According to r2SCAN, tetragonal Ba<sub>2</sub>ScBiO<sub>6</sub> (#123) (P4/mmm-ordered, unlike-pair fraction 33%) has a mean atomic volume of 15.0 Å^3/atom. At the OFR2 level, Au2SnSb (P-6m2) shows a mean atomic volume of 23.0 Å^3/atom. At the r²SCAN+D3(BJ) level, monoclinic AsCl<sub>5</sub> (#12) (at a pressure of 1 GPa) shows a mean atomic volume of 24.7 Å^3/atom. At the SevenNet-0 (machine-learned potential) level, Hf2VWC4 (C2/m) shows a mean atomic volume of 11.1 Å^3/atom. At the PBEsol level, MgCu2GeSe4 (I-4) shows a mean atomic volume of 22.4 Å^3/atom. At the MACE-MPA-0 (machine-learned potential) level, rhombohedral MnFeF<sub>6</sub> (#148) (remark: not the ground state) shows a mean atomic volume of 15.2 Å^3/atom. At the PET-MAD-S 1.6 (machine-learned potential) level, monoclinic Cd<sub>2</sub>SnSe<sub>3</sub>S (#8) (uniaxial strain ε = +3.6% along [001]) shows a mean atomic volume of 29.4 Å^3/atom. At the rev-vdW-DF2 level, monoclinic Ti<sub>2</sub>MoS<sub>4</sub>Se<sub>2</sub> (#8) shows a mean atomic volume of 19.0 Å^3/atom. According to MACE-MPA-0 (machine-learned potential), tetragonal ZnAl<sub>2</sub>GeO<sub>6</sub> (#123) has a mean atomic volume of 11.1 Å^3/atom. According to PBEsol, BaCoGa6 (P4/mmm) (at 15 GPa) has a mean atomic volume of 16.4 Å^3/atom. According to PET-OMat-S (machine-learned potential), Lu6WO12 (R-3) has a mean atomic volume of 12.9 Å^3/atom. At the r²SCAN+SOC level, Al4W5 (I4/mmm) shows a mean atomic volume of 15.5 Å^3/atom. According to HSE06, orthorhombic Ag<sub>7</sub>Al (#69) has a mean atomic volume of 17.3 Å^3/atom. According to PET-OMat-S (machine-learned potential), BaPtCdGa2 (I-4m2) has a mean atomic volume of 23.8 Å^3/atom. At the SCAN0 level, tetragonal Zn<sub>2</sub>STe (#122) shows a mean atomic volume of 23.4 Å^3/atom. At the PET-OMAD-S+D3(BJ) (machine-learned potential) level, orthorhombic C<sub>2</sub>H<sub>6</sub>Br<sub>5</sub>SeTa (#36) (biaxial ε<sub>∥</sub> = -0.8%, (100) plane) shows a mean atomic volume of 17.8 Å^3/atom. At the HSE06 level, hexagonal CrP<sub>2</sub> (#187) shows a mean atomic volume of 13.8 Å^3/atom. According to PBEsol, hexagonal BaMnCO<sub>3</sub>F<sub>2</sub> (#176) (antiferromagnetic order between adjacent (0001) planes) has a mean atomic volume of 12.6 Å^3/atom. When BaMnCO3F2 (P63/m) is measured, the volume is 12.95 Å³/atom (diffraction). According to PBEsol, hexagonal RbErS<sub>2</sub> (#194) has a mean atomic volume of 26.1 Å^3/atom. When RbErS2 (R-3m) is measured, the volume is 26.67 Å³/atom (293 K, diffraction). According to HSE06, orthorhombic HfIrAu (#63) has a mean atomic volume of 17.7 Å^3/atom. At the rev-vdW-DF2 level, Sn2MoS2Se4 (P3m1) shows a mean atomic volume of 23.1 Å^3/atom. At the PBEsol level, Ag2CdGeSe3Te (Cm) (-0.5% uniaxial strain along [100]) shows a mean atomic volume of 26.9 Å^3/atom. According to PBEsol, Cd5ZnSe4Te2 (P3m1) has a mean atomic volume of 29.2 Å^3/atom. At the PET-MAD-S 1.6+D3(BJ) (machine-learned potential) level, orthorhombic In<sub>4</sub>GaB<sub>2</sub>P<sub>7</sub> (#44) (biaxial ε<sub>∥</sub> = +3%, (010) plane) shows a mean atomic volume of 20.8 Å^3/atom. According to HSE06, Cu3S2Se (R3m) has a mean atomic volume of 18.3 Å^3/atom. At the SCAN+rVV10 level, LiSbF6 (Fm-3m) shows a mean atomic volume of 14.3 Å^3/atom. According to PET-MAD-S 1.6 (machine-learned potential), trigonal In<sub>6</sub>N<sub>3</sub>PAs<sub>2</sub> (#156) (P3m1-ordered, unlike-pair fraction 0%) has a mean atomic volume of 20.9 Å^3/atom. According to SevenNet-l3i5 (machine-learned potential), eta-AuSn<sub>4</sub> (#68) has a mean atomic volume of 26.3 Å^3/atom. Experimentally, AuSn4 (Aea2) has a volume of 24.84 Å³/atom (diffraction). According to PET-OMAD-S (machine-learned potential), RbLi3Ga4H4 (Pm) has a mean atomic volume of 18.5 Å^3/atom. At the Stillinger-Weber (force field) level, Cd2Hg4S3Se3 (Cm) (-2.4% biaxial strain in the (100) plane) shows a mean atomic volume of 25.9 Å^3/atom. At the HISS level, orthorhombic YRu<sub>2</sub>BP (#63) shows a mean atomic volume of 14.6 Å^3/atom. According to GFN1-xTB (tight binding), trigonal SiBi<sub>4</sub>Te<sub>7</sub> (#164) (at a pressure of 4 GPa) has a mean atomic volume of 27.0 Å^3/atom.